Calculated properties

r²SCAN+rVV10 gives K2MoSe4 [Pnma] a formation energy of -0.94 eV per atom.

r²SCAN+rVV10 predicts that RaZrS3 [I4/mcm] has a formation energy of -2.13 eV per atom.

r²SCAN+rVV10 predicts that PbGeS3 [Cmc2_1] has a formation energy of -0.50 eV per atom.

GGA-PBEsol gives Sr3Tl13 [Im-3m] a formation energy of -0.21 eV per atom.

GGA-PBEsol predicts that Sc3SnB [Pm-3m] has a formation energy of -0.64 eV per atom.

r²SCAN predicts that Pb2GaNbO6 [Cmc2_1] has a formation energy of -2.05 eV per atom.

When SrCeO3 (Pnma) is measured, the formation enthalpy is -1687 kJ/mol (298.15 K, solution calorimetry in HCl + KI). r²SCAN predicts that perovskite SrCeO3 has a formation energy of -3.43 eV per atom.

r²SCAN predicts that Yb2RhCu3 [R-3m] has a formation energy of -0.40 eV per atom.

r²SCAN predicts that In2(TeO3)3 [Pnma] has a formation energy of -1.39 eV per atom.

HSE predicts that Cs4ZnSbCl3 [Pmn2_1] has a formation energy of -1.52 eV per atom.

r²SCAN gives ScGa3O6 [Pna21] a formation energy of -2.51 eV per atom.

HSE predicts that SrCaSi [Pnma] has a formation energy of -0.43 eV per atom.

r²SCAN+rVV10 gives Pt2Ga3Al [Pn-3m] a formation energy of -0.69 eV per atom.

r²SCAN predicts that SrBe3P3 [P4_2mc] has a formation energy of -0.63 eV per atom.

r²SCAN+rVV10 gives CsInBi [P4/nmm] a formation energy of -0.43 eV per atom.

r²SCAN predicts that LuTiNbO6 [Cm] has a formation energy of -3.36 eV per atom.

r²SCAN gives RbTaMoO6 [P4_1] a formation energy of -2.58 eV per atom.

In experiments on VAl3 (I4/mmm), the formation enthalpy is -111 kJ/mol (at 298 K, by calorimetry). r²SCAN predicts that D022 VAl3 has a formation energy of -0.34 eV per atom.

r²SCAN gives LaPd3 [I4/mmm] a formation energy of -0.70 eV per atom.

r²SCAN predicts that RbBiS2 [C2/c] has a formation energy of -0.88 eV per atom.

r²SCAN gives BaGe2 [P4_332] a formation energy of -0.58 eV per atom.

r²SCAN+rVV10 gives BiSbSe2Br2 [P3m1] a formation energy of -0.54 eV per atom.

r²SCAN predicts that LiMoO3 [P-1] has a formation energy of -2.20 eV per atom.

r²SCAN predicts that BiAuO2 [Cmcm] has a formation energy of -0.61 eV per atom.

r²SCAN gives Li3ClF2 [I4/mmm] a formation energy of -2.77 eV per atom.

r²SCAN predicts that SrGa [Pm-3m] has a formation energy of -0.40 eV per atom.

r²SCAN+rVV10 gives Pd2HfGa [Fm-3m] a formation energy of -0.76 eV per atom.

r²SCAN predicts that YScO3 [Pnma] has a formation energy of -3.85 eV per atom.

r²SCAN+rVV10 gives PbBiInS3 [P3m1] a formation energy of -0.49 eV per atom.

r²SCAN+rVV10 predicts that ThOS [P4/nmm] has a formation energy of -3.41 eV per atom.

r²SCAN+rVV10 gives anti-CdI2-type Ti2O [P-3m1] a formation energy of -2.03 eV per atom.

r²SCAN predicts that BaCaOsH6 [F-43m] has a formation energy of -0.62 eV per atom.